Crystal; Symmetry; System; Theory; Calculated bandgap [eV]; expt.
RbHgBr₃; C2/m; (001)-oriented surface, 10.2 Å thick film; HSE12s; 3.80; -
CoPtSe₄; P2/m; -; DFT (PBEsol); 0.00; -
BeZn₂CdSeTe₃; Cm; -; DFT (PBEsol); 0.94; -
Au4Cu2Zn3; C2/m; (001) surface, 17.7 Å film; BEEF-vdW; 0.00; -
Pt₅Pd₃; P4/mmm; (110)-oriented surface, 3.9 Å thick film; HSE06 hybrid DFT; 0.00; -
Cs₂CdTe₂; Ibam; -; DFT-LDA; 1.69; -
CuSbTe; Pnma; (100)-oriented surface, 12.8 Å thick film; r2SCAN meta-GGA; 0.29; -
Ga₂S₃; Cm; (010)-oriented surface, 5.5 Å thick film; HSE06 hybrid DFT; 2.28; bulk Ga2S3 (monoclinic, Cc): band gap 3.05 eV (single crystal, 300 K, thermoreflectance)